| Crystal | Symmetry | System | Theory | Remark | Result | experiment |
|---|---|---|---|---|---|---|
| KNaIn2Si2 | P4mm | - | r²SCAN+SOC | - | energy of formation -0.03 eV/atom | - |
| ordered Ga0.5Al0.5P | R3m | - | PET-OMat-S (machine-learned potential) | without LO-TO splitting | top optical phonon 442 cm-1 | - |
| Li2PtO2 | Immm | - | PET-OMat-S (machine-learned potential) | - | volume 10.8 Å³/atom | - |
| LaYRhCu | Amm2 | - | PET-OMat-S (machine-learned potential) | - | lowest optical phonon at the zone centre (negative if imaginary) 68.64 cm⁻¹ | - |
| Li2SiTe3 | Cc | - | r2SCAN | - | lowest optical phonon at the zone centre (negative if imaginary) 39.45 cm⁻¹; mean electronic relative permittivity 5.972; long-wavelength refractive index (mean over directions) 2.444 | - |
| IrIn6 | P4/mmm | - | PBEsol | - | lowest optical phonon at the zone centre (negative if imaginary) 32.20 cm⁻¹ | - |
| Gd3KNa2S6 | C2/m | - | HSE06 | - | energy of formation -2.01 eV/atom | - |
| Mg2Zn3STe4 | R3m | - | PET-OMAD-S+D3(BJ) (machine-learned potential) | - | volume 27.1 Å³/atom | - |
| Au2CdSiSeS2Te | Cm | - | r2SCAN | - | mean electron mass 0.46 m_e | - |
| Ag2LiInBr2Cl4 | P1 | - | vdW-DF-C09 | - | calculated band gap 1.52 eV | - |
| ScLi2Sb | P4/mmm | - | PBEsol | - | density 3.852 g/cm³; mean distance to the nearest neighbour 2.920 Å; lattice constant a 4.129 Å; lattice constant c 4.566 Å; mean distance from the Li site to its 12 nearest neighbours 3.025 Å | - |
| GaAl3BP5 | R3m | +1% isotropic strain within the (0001) plane | PBEsol | - | energy relative to the unstrained cell 2.195 meV/atom; mean in-plane stress, positive in tension 1.865 GPa | - |
| LaPt3P | P4mm | - | PET-MAD-S 1.6 (machine-learned potential) | - | elastic constant C44 61.29 GPa; Poisson's ratio (Hill average) 0.356; longitudinal speed of sound in a polycrystal 3.892 km/s; transverse speed of sound in a polycrystal 1.839 km/s; elastic Debye temperature 233.1 K | LaPt3P (tetragonal antiperovskite, P4/nmm): Debye temperature 218 K (ceramic, calorimetric, specific heat) |
| ordered Ta0.5Nb0.5Mo4 | Cmmm | - | r²SCAN+SOC | - | volume 16.1 Å³/atom | - |
| InAl3AsBi3 | Amm2 | - | rev-vdW-DF2 | without LO-TO splitting | top optical phonon 310 cm-1 | - |
| Al2B3P4Sb | R3m | - | SevenNet-l3i5 (machine-learned potential) | without LO-TO splitting | top optical phonon 783 cm-1 | - |
| Zr2WN3 | P-3m1 | - | LDA | - | volume 10.9 Å³/atom | - |
| Co3RhAs4 | Pm | - | r²SCAN+rVV10 | - | energy of formation -0.28 eV/atom | - |
| SiHF3 | Cmc21 | P = 1.5 GPa | HSE06+BSE | - | binding energy of the lowest direct exciton 2.911 eV; energy of the lowest bright exciton 7.391 eV; refractive index at 589 nm with excitons 1.459 | - |
| Fe6AlGaSi4 | I4/mmm | - | WC | doubtful: it includes the strain energy of another functional's geometry | energy of mixing from Fe3AlSi2 and Fe3GaSi2 in the P4/mmm structure 0.492 meV/atom | - |
| Cs3TeF | Pm-3m | - | PET-OMAD-S+D3(BJ) (machine-learned potential) | - | volume 36.0 Å³/atom | - |
| Cd2Si2AsSb3 | C2 | - | PET-OMat-S (machine-learned potential) | - | shear modulus (Hill average) 23.04 GPa; Young's modulus (Hill average) 59.09 GPa; highest zone-centre vibration of the computed cell 334.3 cm⁻¹; Poisson's ratio (Hill average) 0.282; longitudinal speed of sound in a polycrystal 3.873 km/s; transverse speed of sound in a polycrystal 2.134 km/s | - |
| Ga5AlP4As2 | P3m1 | +1% [11-20] uniaxial strain | HSE06 | - | lattice constant a 3.913 Å; lattice constant c 19.47 Å; density 4.149 g/cm³; mean distance to the nearest neighbour 2.350 Å; shortest distance from Al to its first shell of neighbours 2.405 Å; longest distance from Al to its first shell of neighbours 2.526 Å | - |
| Na2BiSbSe4 | P2/m | - | PBEsol | - | bulk modulus 38 GPa | - |